- KCsS in F-43m, no. 216: r2SCAN E_f -1.20 eV per atom
- RhAgW2 in Pmm2, no. 25, keeping the W2IrRh lattice: LDA computed E_gap 0.00 eV
- L10 FeNi in P4/mmm, no. 123, uniaxial strain ∥ [100]: +3%: r2SCAN volume per atom 11.3 Å³ per atom [expt.: unstrained FeNi (P4/mmm): volume 11.49 Å³/atom (diffraction)]
- Ga2ZnCuBa in I-4m2, no. 119: PET-MAD-S 1.6 (machine-learned potential) C44 29.54 GPa, VRH Poisson's ratio 0.294, longitudinal sound velocity vl (polycrystalline) 3.639 km/s, polycrystalline shear wave velocity 1.966 km/s, ΘD (elastic) 236.9 K
- hcp Co in P63/mmc, +4.5% shear strain between [1-100] and [0001]: PBEsol+DMFT maximum dynamically screened moment of a d shell in the paramagnetic state 0.638 μB, largest instantaneous d-shell moment m_inst 1.580 μB, quasiparticle mass enhancement 1/Z 1.977
- cesium nitrate in Pmmn, no. 59: SOGGA volume per atom 17.2 Å³ per atom [expt.: CsNO3 (P31): volume 18.00 Å³/atom (diffraction)]
- Ir3PtSc4 in I4/mmm, no. 139: PET-OMat-S (machine-learned potential) (remark: without LO-TO splitting) highest phonon wavenumber at q = 0 (without LO–TO splitting) 326 1/cm
- ordered TiSi0.75Ge0.25 in C2/m, no. 12: LDA density of states N(E) averaged over approximately EF ± 0.2 eV 0.593 states/eV per atom
- cadmium diarsenide in I4122, no. 98, -3% isotropic strain within the (001) plane: PBEsol lowest optical-branch frequency at the BZ center (negative for an imaginary mode) 46.35 1/cm
- At2Br in C2: rVV10 length of lattice vector a 7.554 Å, lattice parameter b 4.661 Å, c 14.39 Å, ρ_calc 6.582 g/cm³, average nearest-neighbour interatomic distance 2.922 Å, ∠(a, c) of the conventional cell 95.18 degrees
- AuNa4Br3 in Cmmm, no. 65: HSE06 lowest optical-branch frequency at the BZ center (negative for an imaginary mode) 39.71 1/cm
- CdPb3S2Se2 in R3m, no. 160: PET-OMat-S (machine-learned potential) C44 23.82 GPa, VRH Poisson's ratio 0.340, longitudinal sound velocity vl (polycrystalline) 3.183 km/s, polycrystalline shear wave velocity 1.569 km/s, ΘD (elastic) 175.2 K
- Cu2YMgSi2 in P-3m1, no. 164: PET-OMat-S (machine-learned potential) volume per atom 16.6 Å³ per atom
- SnIn2S2Te2 in R3m: vdW-DF3-opt2 volume per atom 26.8 Å³ per atom
- AuIn2 in Fm-3m, +1% biaxial strain in the (110) plane: r2SCAN+SOC volume per atom 23.6 Å³ per atom [expt.: unstrained AuIn2 (Fm-3m): volume 22.91 Å³/atom (diffraction)]
- Co3Ir in P-6m2: LDA density of states N(E) averaged over approximately EF ± 0.4 eV 1.310 states/eV per atom, spin polarisation near the Fermi level -9.72 %, largest atomic spin magnetic moment 1.607 μB